DFT results

Measurements on InP (F-43m) find a band gap of 1.3 eV (p-type). HSE06@PBE predicts that InP (1.5 GPa) has a theoretical bandgap energy of 1.47 eV.
GW (G0W0 from PBE) gives antifluorite Li2Se in Fm-3m (-1% uniaxial strain along [111]) a theoretical bandgap energy of 4.37 eV.
As measured, unstrained GaAs (cubic, F-43m) has a band gap of 1.4 eV (298 K). DFT (PBEsol) predicts that GaAs (biaxially strained by -4.5% in the (111) plane) has a theoretical bandgap energy of 0.48 eV.
Experiment gives ZnTe (P63mc) a band gap of 2.3 eV (nanostructure, micro-photoluminescence of single nanowires at room temperature). HSE06@PBE predicts that wurtzite ZnTe in P6$_{3}$mc, no. 186 (3 GPa) has a theoretical bandgap energy of 2.46 eV.
As measured, CdSe (F-43m) has a band gap of 1.7 eV (sphalerite, 300 K, direct). HSE06@PBE predicts that zinc-blende CdSe has a theoretical bandgap energy of 1.37 eV.
RPBE predicts that Ge (4 GPa) has a theoretical bandgap energy of 0.00 eV.
In experiments on unstrained TiO2 (anatase, I41/amd), the band gap is 3.2 eV. DFT (PBEsol) gives anatase TiO$_{2}$ (biaxially strained by -1% in the (001) plane) a theoretical bandgap energy of 2.19 eV.
As measured, SrS (Fm-3m) has a band gap of 4.1 eV (298 K). PBE+D3(BJ) gives B1 SrS a theoretical bandgap energy of 2.77 eV.